germanium selenide [R-3m]
functional: HSE06 with spin-orbit coupling
calculated energy gap: 0.23 eV
observed: GeSe (Pnma): band gap 1.08 eV (indirect)

Lu3GaN [Pm-3m]
functional: r2SCAN
incompressibility: 107 GPa

Ba3FeMoTcO9 [P4mm]
functional: r2SCAN
site magnetic moment (max.): 3.70 μB
saturation magnetisation μ_0M_s: 0.03 T
magnitude of the spin polarisation of the Fermi-level density of states: 86 %
energy gain of the FM state over the most stable alternative spin configuration: -234 meV per magnetic atom

Li12Ca2La2Te3 [P4/nmm]
functional: r2SCAN
energy width ΔE of the transparent range above the lowest plasmon resonance: 0.21 eV
width of the photon-energy range with indefinite permittivity: 0.00 eV
CIELAB chroma: 42
L* value: 87
a* (redness/greenness): -9
b*: 41

InAsTe3 [R3m]
functional: HSEsol
net magnetic moment μ: 0.00 μB/atom

WMoO6 [P-1]
functional: r²SCAN+U
ion-clamped dielectric constant: 5.39
minimum optical phonon frequency at q = 0: 65 cm⁻¹
highest Γ-point phonon frequency including LO–TO splitting: 1047 cm⁻¹
ω_min of the polar optical modes: 133 cm⁻¹
static birefringence Δn(0): 4.00

BaBe3O4 [P-62c]
functional: r²SCAN with the gap of HSE06, with independent particles
highest principal refractive index n_max (λ → ∞): 1.76
Wemple–DiDomenico oscillator energy: 12.4 eV

Mg11Cu2Sb8 [P-1], (1-10)-oriented surface
functional: r2SCAN
surface energy: 0.48 J/m^2

BaPbV2O7 [P21/c]
functional: r²SCAN+rVV10
enthalpy of formation: -2.65 eV per atom

Ca2ZrN2 [P-3m1]
functional: r2SCAN
mass per unit volume: 3.82 g/cm^3
E_compound − E_competing phases: 57 meV per atom
energy of cohesion: 5.24 eV per atom
density of states at the Fermi energy: 0.34 per eV per atom

Cs3TaSb8 [C2], (100) surface
functional: r²SCAN+rVV10
valence band maximum below the vacuum level: 3.51 eV

Y6Ga2O [P21/c]
functional: Meep, on r²SCAN
ER of the wire-grid polarizer (WGP) at 248 nm: 20.5 dB
pass-axis transmittance of the wire grid at 248 nm: 43 %

K2MnV2O7 [P42/mnm]
functional: HSE06
calculated energy gap: 3.57 eV

Y2ZrO5 [Cmcm]
functional: r2SCAN
enthalpy of formation: -3.81 eV per atom

Sm3O3(AsO4) [P21/c]
functional: r2SCAN
incompressibility: 118 GPa

Ca2AlGeO6 [P21/c]
functional: r²SCAN+rVV10
mass per unit volume: 4.46 g/cm^3
energy of cohesion: 5.68 eV per atom
density of states at the Fermi energy: 0.361 per eV per atom

PtAg3 [Pm-3m]
functional: r2SCAN
average volume per atom: 16.6 Å^3/atom

Rb2Pd [Fm-3m]
functional: G0W0 from r²SCAN (with r²SCAN's spin-orbit coupling added)
calculated min. direct gap (G0W0, incl. SOC): 1.86 eV
calculated E_g,dir − E_g (G0W0+SOC): 0.16 eV

CuAl3O2N2 [P-3m1]
functional: the Bethe-Salpeter equation (on r²SCAN's bands)
BSE binding energy of the lowest singlet exciton: 0.640 eV
E(S_1) − E(T_1): 133.4 meV
first bright exciton's oscillator strength in its most strongly absorbed polarisation: 12.3 per nm³
first bright exciton's total oscillator strength: 8.22 per nm³
offset above S_1 of the lowest singlet exciton that is not optically dark: 0.000 meV
energy offset ΔE of the lowest optically bright exciton from the lowest singlet state: 0.000 meV

rhombohedral perovskite BiAlO3
functional: HSE06 with spin-orbit coupling
direct–fundamental bandgap difference ΔE_g in HSE06 with SOC: 0.03 eV
HSE06 VBM valley splitting: 0.000 meV
Rashba-like share of the spin pattern at the bottom of the conduction band (HSE06 hybrid functional): 87 %

Pd6ThO8 [Fm-3m], (211)-oriented surface
functional: r2SCAN
surface energy: 1.42 J/m^2

Mg2Ni4SnSb [P4/mmm]
functional: r²SCAN, quasi-harmonic to first order
α_V/3 at 300 K (r2SCAN): 18.1 10⁻⁶/K
mode-averaged Grüneisen parameter at 300 K calculated with the r²SCAN functional: 2.46
r2SCAN thermal pressure coefficient at 300 K: 6.77 MPa/K

Y4GeSi3O14 [Pm]
functional: r2SCAN
r2SCAN electronic dielectric constant: 3.17

CaPtGe [P213]
functional: r2SCAN
shear elastic modulus: 15 GPa
Young modulus: 43 GPa

NaBi(CO3)2 [Pmc21]
functional: rev-vdW-DF2
enthalpy of formation: -1.58 eV per atom

Mg2TeS [Pna21]
functional: r²SCAN+rVV10
maximum thickness-mode coupling k_t² for longitudinal bulk acoustic waves: 4.5 %
largest d_33 over all crystal orientations: 11.5 pC/N
e_33,max: 0.49 C/m2
maximum e31,f: 0.45 C/m2
highest longitudinal piezoelectric g constant: 151.2 mV m/N
(e31,f²/ε)_max: 2.8 GPa

calcium hafnate [R-3]
functional: r2SCAN
shear elastic modulus: 65 GPa
Young modulus: 170 GPa

Hf2Ta6MoSn3 [Cccm]
functional: r2SCAN
average volume per atom: 18.9 Å^3/atom

Mg2GaAsN4 [I-4]
functional: r2SCAN
shear elastic modulus: 84 GPa
Young modulus: 213 GPa

K2CuVSe2S2 [C2]
functional: HSE06
calculated minimum direct band gap: 2.14 eV

iron dioxide [C2/m]
functional: r²SCAN+U
average volume per atom: 11.0 Å^3/atom
observed: FeO2 (P1): volume 14.21 Å³/atom (diffraction)

K14Cu30Au15 [P4/mmm]
functional: PBEsol
enthalpy of formation: -0.02 eV per atom